Calculations on monoclinic GaCd<sub>2</sub>NaSe<sub>3</sub>S (Cm) with r2SCAN (remark: without LO-TO splitting) yield an ω<sub>max</sub>(Γ) of 335 cm^-1.

As measured, HfGeO4 (I41/a) has a volume of 10.34 Å³/atom (diffraction). Calculations on tetragonal hafnium germanate (I4<sub>1</sub>/amd) with PBEsol yield a volume of 11.5 Å³/atom.